Simulation summary

1. Ca2FeO3Cl in P4/nmm: r2SCAN Neel temperature 410 K, mean field temperature 917 K, Curie Weiss temperature -847 K, magnon bandwidth 104 meV, fastest magnon speed 42 km/s [experiment: Néel temperature = 360 K (roughly, by Mössbauer spectroscopy, on a powder)]
2. Rb2RuF8 in C2/m: r2SCAN electrons per atom (filled shells, Rb 4p) 6.0, band centre from the valence band top (filled shells, Rb 4p) -7.16 eV, electrons per atom (filled shells, Ru 4d) 5.2, band centre from the valence band top (filled shells, Ru 4d) -4.28 eV, electrons per atom (filled shells, F 2p) 5.5, band centre from the valence band top (filled shells, F 2p) -2.46 eV
3. Ca3Zn2Ga9 in Immm, No. 71: r2SCAN permittivity at 633 nm (ε1) 0.32, permittivity at 633 nm (ε2) 30
4. UNp2F11 in Ibam, No. 72: r²SCAN+U electrons per atom (filled shells, Np 5f) 3.8, band centre from the Fermi level (filled shells, Np 5f) -1.52 eV, electrons per atom (filled shells, F 2p) 5.5, band centre from the Fermi level (filled shells, F 2p) -5.63 eV